Simulation summary

At the HSE03 level, CuAlI3Br (Cm) shows a calculated bandgap of 1.40 eV.
At the PBEsol level, Sn4Cu3Au4Pd (No. 12) (pressure: 6 GPa) shows an electronic density of states near the Fermi level (within about 0.4 eV) of 0.317 states/eV per atom.
At the PBEsol level, nickeline (NiAs) (P63/mmc) (remark: without LO-TO splitting) shows a top zone-centre optical mode of 298 1/cm.
At the PBE+D3(BJ) level, Hf5S6Se4 (No. 8) (biaxially strained by -1% in the (001) plane) shows a V/N of 22.4 A^3/atom.
At the HSEsol level, Mn3LiNaO6 (No. 5) shows a maximum local spin moment of 3.711 μ_B.
At the EAM (force field) level, L12 PtFe3 (remark: without LO-TO splitting) shows a top zone-centre optical mode of 262 1/cm.
At the PET-MAD-S 1.6 (machine-learned potential) level, Ge2BiSbS5 (No. 160) (remark: doubtful: it includes the strain energy of another functional's geometry) shows an enthalpy of formation of -0.24 eV per atom.
At the r2SCAN level, Al2W (No. 65) (constrained to the TiAl2 lattice) shows an electronic density of states near the Fermi level (within about 0.2 eV) of 0.672 states/eV per atom.
According to LDA, IrCo2 (P-3m1) (+2.4% uniaxial strain along [0001]) (remark: not the ground state) has a total magnetic moment per atom of 0.98 μB/atom.
At the r2SCAN level, WNaO2 (No. 166) shows a calculated bandgap of 0.00 eV.
At the revTPSS level, TaFePb2O6 (No. 225) (ferromagnetic configuration) shows a maximum local spin moment of 4.043 μ_B. Measurements on TaFePb2O6 (alloy, R3m) find an ordered moment of 3.08 μB (for Fe, 10 K, neutron powder diffraction).
At the PBEsol level, TlCl (No. 225) shows a V/N of 31.6 A^3/atom. Experimentally, TlCl (Pm-3m) has a volume of 29.68 Å³/atom (diffraction).
According to PBEsol, B2 CoFe (Pm-3m) has a total magnetic moment per atom of 2.26 μB/atom. In the lab, CoFe (Pm-3m) shows a saturation moment per atom of 2.35 μB (CsCl type (B2), atomically ordered).
At the PET-MAD-S 1.6 (machine-learned potential) level, rutile GeO2 shows a V/N of 9.3 A^3/atom. When it is measured, the volume is 9.22 Å³/atom (diffraction).
At the PBE level, beta-cristobalite SiO2 (No. 122) (biaxially strained by +0.5% in the (001) plane) (remark: without LO-TO splitting) shows a top zone-centre optical mode of 1105 1/cm. Experiment gives unstrained SiO2 (P42/mnm) a highest zone-centre phonon of 966.2 cm⁻¹ (Raman).
At the r2SCAN level, ZnCdSn2O4 (No. 123) shows an electronic density of states near the Fermi level (within about 0.2 eV) of 0.168 states/eV per atom, a polycrystalline shear modulus in the Voigt-Reuss-Hill approximation of 35.01 GPa, a Young's modulus (Voigt–Reuss–Hill average) of 96.07 GPa, an elastic stiffness c11 of 175.6 GPa, an elastic stiffness c12 of 99.07 GPa and an elastic stiffness c13 of 97.91 GPa.